According to DFT-r2SCAN, SmCuS2 (#14) has an elastic constant (C11) of 116 GPa, an elastic constant (C12) of 58.7 GPa, an elastic constant (C13) of 57.9 GPa, an elastic constant (C22) of 172 GPa, an elastic constant (C23) of 55.0 GPa and an elastic constant (C33) of 135 GPa.
At the r2SCAN+rVV10 level, C10H4Cl4N2O2 (#15) shows a nearest neighbours (C–H) of 1.09 Å, a nearest neighbours (C–N) of 1.30 Å, a nearest neighbours (C–O) of 1.36 Å, a nearest neighbours (C–C) of 1.38 Å and a nearest neighbours (C–Cl) of 1.71 Å.
According to r2SCAN with spin–orbit coupling, Rb3Ag2CeF9 (#164) has a valence spin splitting of 0.00 meV, a valence spin splitting coefficient α of 0.00 eV Å, a conduction spin splitting of 0.00 meV and a conduction spin splitting coefficient α of 0.00 eV Å.
At the DFT-r2SCAN level, Li4GeTcO6 (#5) shows a distance to the next valence band of its spin of 0.09 eV.
According to DFT-r2SCAN, Li3Ga2 (R-3m) has a calculated band gap of 0.00 eV.
According to DFT-r2SCAN, Mg2TiIn4 (#139) has a field gradient Vzz (Mg) of -1.37 ×10²¹ V/m², a field gradient's asymmetry (Mg) of 0.32, a quadrupole coupling size (Mg) of 6.62 MHz, a highest NQR line (Mg) of 1.95 MHz, a field gradient Vzz (Ti) of 0.39 ×10²¹ V/m² and a field gradient's asymmetry (Ti) of 0.00.
At the DFT-r2SCAN level, Y6C2TeS3 (#12) shows a plasma frequency of 2.91 eV, a rms Fermi velocity of 4.78 ×10⁵ m/s, a resistivity times mean free path of 29.2 ×10⁻¹⁶ Ω m², a lowest plasma frequency of 2.13 eV, a highest plasma frequency of 3.47 eV and a resistivity times mean free path along best axis of 20.5 ×10⁻¹⁶ Ω m².
According to r2SCAN+U, CsPu2O6 (#2) has a magnetisation of 0.33 T.
According to DFT-r2SCAN, Sr3Pd2Cu4 (#12) has a permittivity at 633 nm (ε1) of 0.89 and a permittivity at 633 nm (ε2) of 12.
According to DFT-HSE06, Fr2NaMo3F12 (#166) has a calculated band gap of 3.48 eV.
At the DFT-r2SCAN level, La2MgCu4Al3 (P-4m2) shows an interband ε2 (0.5 eV) of 97, an interband ε2 (0.75 eV) of 53, an interband ε2 (1 eV) of 35, an interband ε2 (1.25 eV) of 27, an interband ε2 (1.5 eV) of 18 and an interband ε2 (2 eV) of 12.
According to DFT-r2SCAN, Sc4PdIn12 (Im-3m) has a states at the Fermi level of 0.31 per eV per atom.
According to DFT-r2SCAN, Ho3Ru2Ge3 (#63) has a formation energy of -0.86 eV/atom.
At the DFT-HSE06 level, CaAg(SeO4)2 (#12) shows a calculated band gap of 2.06 eV.
According to DFT-r2SCAN, Sc2Pd4GaAl (P4/mmm) has an absorption of a small sphere in water (400 to 700 nm) of 26 μm²/μm³ and an absorption of a small sphere in water (700 to 1350 nm) of 5.1 μm²/μm³.
At the DFT-r2SCAN level, CrCo3 (#59) shows a width of hyperbolic range of 0.00 eV and a mean interband ε2 from 800 to 2500 nm of 49.
According to DFT-r2SCAN, Mg14ZnSi (#187) has a resistivity times mean free path along worst axis of 16.2 ×10⁻¹⁶ Ω m².
According to r2SCAN+rVV10, the 121Sb Mössbauer spectrum of Tl2PuSbSe4 (#10) has an isomer shift against InSb (Sb) of -7.81 mm/s, a quadrupole coupling (Sb) of 1.55 mm/s, a field gradient Vzz (Sb) of -3.53 ×10²¹ V/m² and a field gradient's asymmetry (Sb) of 0.94.
At the DFT-HSE06 level, AgPtIO6 (P-31c) shows a calculated band gap of 2.16 eV.
According to DFT-r2SCAN, SrHf(PO4)2 (C2/m) has an electrons per atom (filled shells, Hf 5d) of 1.7, a band centre from the valence band top (filled shells, Hf 5d) of -4.13 eV, an electrons per atom (filled shells, P 3p) of 1.0, a band centre from the valence band top (filled shells, P 3p) of -4.89 eV, an electrons per atom (filled shells, O 2p) of 5.0 and a band centre from the valence band top (filled shells, O 2p) of -2.64 eV.
According to DFT-r2SCAN, Co3Si4 (#12) has a mean Bader basin volume (Co) of 11.8 Å³ and a mean Bader basin volume (Si) of 12.8 Å³.
At the r2SCAN+U level, MgMn2O4 (Imma) shows a gap slope with pressure of 2.2 meV/GPa, a calculated gap slope with log volume of -0.36 eV, a calculated least direct gap slope with log volume of -1.17 eV, a log moment slope with log volume of 0.30 and a hydrostatic bulk modulus of 162 GPa. When MgMn2O4 (tetragonal spinel, I41/amd) is measured, the bulk modulus is 156 GPa (high-pressure synchrotron powder XRD).
At the DFT-r2SCAN level, La2Ni12Si7 (P-6) shows a formation energy of -0.60 eV/atom.
According to DFT-r2SCAN, Y11Rh4Zn9 (#65) has a formation energy of -0.55 eV/atom.